Computed values

formula	symmetry	method	result	experiment
orthorhombic S2 Sb2 Se1	Pnma, orthorhombic	hybrid DFT (HSE06)	calculated smallest direct gap 0.84 eV; calculated electronic band gap Eg with SOC included 0.72 eV; calculated minimum direct band gap with spin-orbit coupling 0.79 eV	S2 Sb2 Se1 (alloy, Pnma): band gap = 1.42 eV (film, optical transmission)
Cs2HgPo	Fm-3m	r2SCAN+SOC	spin-orbit splitting energy Δ0 of the valence band 1.96 eV; spin splitting of the valence band 0.00 meV; valence-band spin-splitting coefficient α 0.00 eV Å; conduction-electron spin splitting 0.00 meV; CB spin-splitting coefficient α 0.00 eV Å	-